Computed values

Experiment gives unstrained MgSiO3 (Pbca) a volume of 10.42 Å³/atom (diffraction). rigid-ion Morse (force field) gives MgSiO3 post-perovskite (space group Cmcm) (under uniaxial strain of +2% in the [010] direction) an atomic volume of 8.8 Å³ per atom. In the lab, unstrained Ga2O3 (C2/m) shows a volume of 10.44 Å³/atom (273 K, diffraction). WC gives monoclinic Ga2O3 (under uniaxial strain of +2% in the [010] direction) an atomic volume of 10.8 Å³ per atom. TM predicts that orthorhombic Ag2AsOF5 (space group Imm2) has an atomic volume of 16.7 Å³ per atom. GGA-PBEsol gives BiSbSe3 (space group P21/m) an atomic volume of 29.3 Å³ per atom. DFT-LDA gives HfNbCN (space group P4/mmm) an atomic volume of 11.0 Å³ per atom. GGA-PBEsol predicts that monoclinic Cs5H3F2 (space group C2/m) (-2.4% (001) biaxial strain) has an atomic volume of 27.6 Å³ per atom. PET-OMat-S (machine-learned potential) predicts that cubic AuPdCa2 (space group Fm-3m) has an atomic volume of 23.3 Å³ per atom. optB88-vdW predicts that tetragonal Al3MgBa (space group I-4m2) (under uniaxial strain of +1% in the [100] direction) has an atomic volume of 25.7 Å³ per atom.